GGA-PBEsol run on (112̄0)-oriented Zn₂BeMgTe₄ surface (P3m1), 6.4 Å thin film finished: surface energy = 0.31 J/m2
r²SCAN run on (101)-oriented MoV₈ surface (I4/mmm), 8.5 Å thin film finished: work function = 3.88 eV
LAK run on Sn₂Nb (Fddd) (remark: doubtful: it includes the strain energy of another functional's geometry) finished: formation energy = 0.01 eV/atom
GGA-PBEsol run on CuIrTi₄, (110) slab, t ≈ 8 Å, outermost Cu atoms replaced with Li finished: work function = 3.86 eV
HSE run on ZrSSe (Pnma), (010) surface, 5.8 Å film finished: computed band gap = 1.46 eV [observed: bulk ZrSSe (alloy, P-3m1): band gap 1.32 eV (optical absorption)]
r²SCAN run on NiPdRhZr (Pmmm), Fe-for-Rh substitution (Fe_Rh), substituted fraction x = 1/8 (remark: doubtful) finished: net spin moment of the cell = 5.549 μB
r²SCAN+D3(BJ) run on BiTeO3I (P21/c), Sn substituting for Bi, 1 in 4 finished: substitution energy = 0.63 eV
PBEsol+D3(BJ) run on ZnCaBa₄, (101) slab, thickness: approx. 8 Å, indexing: ordered cell, substitution: Sr for outermost Ba finished: density of states within about 0.2 eV of the Fermi level = 1.622 states/eV per atom
vdW-DF-cx run on CuNi (C2/m) (remark: doubtful: it includes the strain energy of another functional's geometry) finished: formation energy = 0.04 eV/atom
HSE run on (010)-oriented CuIrMg₃ surface (Cmcm), 16.4 Å thin film finished: work function = 2.94 eV
HSE run on RhPS (P2₁3) finished: onset of strong absorption (10 per μm) = 2.722 eV, reflectance at 589 nm = 35.95 %, refractive index at 589 nm = 3.994, refractive index at 193 nm = 2.096, extinction coefficient at 193 nm = 2.170
r²SCAN run on AlGa₃Co₄ (P4/mmm) finished: lowest optical phonon at the zone centre (negative if imaginary) = 106.4 cm⁻¹
r²SCAN+SOC run on TaZrC₂ (P4/nmm) finished: density of states within about 0.2 eV of the Fermi level = 0.227 states/eV per atom
GGA-PBEsol run on (110)-oriented Ru₂V₃ surface (P4/mmm), 4.2 Å thin film finished: density of states within about 0.2 eV of the Fermi level = 1.375 states/eV per atom
GGA-PBEsol run on CuYbAs₂ (P4/nmm) finished: density of states within about 0.2 eV of the Fermi level = 1.015 states/eV per atom
HSE06+D3 run on In₂TeSe (Cm), free-standing 2D crystal, 4 layers thick (remark: doubtful) finished: ionization potential = 5.46 eV
GGA-PBEsol run on CuSO4 (Pnma), neutral Cu interstitial, 48-atom cell, from the pure elements (remark: not the ground state) finished: formation energy = 0.27 eV
r²SCAN run on BaPt2Sb2 (C2/m) finished: volume = 24.4 Å³/atom
r²SCAN+D3(BJ)-ATM run on Al₅P₂Sb₃ (R3m), neutral P monovacancy (V_P) (site 2 of 2), relative to the pure elements, supercell of 70 atoms (remark: doubtful) finished: formation energy = 4.06 eV
GGA-PBEsol run on UCoAl (P-62m), Hg substituting for Al, 1 in 9 finished: density of states within about 0.4 eV of the Fermi level = 1.605 states/eV per atom, spin polarisation near the Fermi level = 35.69 %, net spin moment of the cell = 8.776 μB, largest spin moment on one atom = 1.129 μB
r²SCAN run on NiMgSi (P4/nmm) finished: lattice constant a = 3.868 Å, lattice constant c = 5.976 Å, density = 4.127 g/cm³, mean distance to the nearest neighbour = 2.455 Å, shortest distance between two atoms = 2.310 Å
r²SCAN run on ZnMg₂Ba₃ (P4/mmm) finished: lattice constant a = 4.193 Å, lattice constant c = 13.30 Å
GGA-PBEsol run on IrLa₂Ca (R3m), Zr-for-La substitution (Zr_La) (site 1 of 2), substituted fraction x = 1/14 finished: density of states within about 0.4 eV of the Fermi level = 1.046 states/eV per atom
EV93 run on SbAlTe3 (P21/m), (010) surface, 8.1 Å film finished: ionization potential = 4.94 eV
DFT-LDA run on Ti2Si (P-62m), (10-10) surface, 17.7 Å film (remark: doubtful: it includes the strain energy of another functional's geometry) finished: surface energy = 2.65 J/m2
HSE run on Cs₃TeO₃F₃ (R3), N-for-O substitution (N_O), substituted fraction x = 1/9 finished: lattice constant a = 6.821 Å, lattice constant c = 16.63 Å, mean distance from the doped site to its nearest neighbour = 1.943 Å, change in volume per atom = 1.067 %
r²SCAN run on CaPtIn5 (P4/mmm), Co substituting for Pt, 1 in 4 finished: substitution energy = 1.91 eV
r²SCAN run on Sc7AlN8 (Pmmm) finished: lattice constant a = 3.148 Å, lattice constant b = 6.289 Å, lattice constant c = 8.908 Å
r²SCAN run on Nb2Mo2WAl (Cm) finished: mean distance from Mo to its 8 nearest neighbours = 2.749 Å, mean distance from Nb to its 8 nearest neighbours = 2.794 Å
GGA-PBEsol run on (101)-oriented RhLaAsF surface (P4/nmm), 7.3 Å thin film finished: work function = 2.88 eV
optPBE-vdW run on body-centered cubic Nb, Ru on a lattice site (Ru_Nb), substituted fraction x = 1/32 finished: substitution energy = -0.95 eV
r²SCAN run on Ni₂Pd₂Co (I4/mmm) finished: lattice constant a = 2.637 Å, lattice constant c = 18.02 Å